Computed values

formula & space group & case & functional & remark & result & expt. \\
\hline
CdGeAs$_{4}$C$_{2}$ & P$\bar{6}$m2 & - & PBEsol & - & V/N 16.4 A^3/atom & - \\
beta′-NbRu & - & at 12 gigapascals & PBE & - & N(E) within ~0.2 eV of E$_{F}$ 1.144 states/eV per atom; mean magnitude of the group velocity on the Fermi surface 4.724 10⁵ m/s & - \\
HfN & P$\bar{6}$m2 & at 5 gigapascals & LDA & - & theoretical band gap 0.00 eV & HfN (Fm-3m) at ambient pressure: band gap 0 eV (a metal, no gap) \\
In$_{6}$P$_{5}$As & Pm & - & PET-OMAD-S (machine-learned potential) & - & G$_{VRH}$ 30.59 GPa; Young's modulus (Voigt–Reuss–Hill average) 78.98 GPa & - \\
YP & Fm$\bar{3}$m & - & optB86b-vdW & - & V/N 22.4 A^3/atom & volume 22.57 Å³/atom (diffraction) \\
BaSrTi$_{2}$O$_{6}$ & Fm$\bar{3}$m & - & rigid-ion Morse (force field) & - & softest optical mode frequency at q = 0 (negative if unstable) 131.5 1/cm & - \\
Mo$_{2}$BC & I$\bar{4}$m2 & -1% (001) biaxial strain & PBEsol & - & N(E) within ~0.2 eV of E$_{F}$ 0.485 states/eV per atom; strain energy E$_{s}$ 2.847 meV atom⁻¹; average in-plane stress (tensile positive) -3.793 GPa & - \\
Ga$_{3}$InSb$_{4}$ & P$\bar{4}$3m & - & PET-OMAD-S (machine-learned potential) & without LO-TO splitting & top zone-centre optical mode 206 1/cm & - \\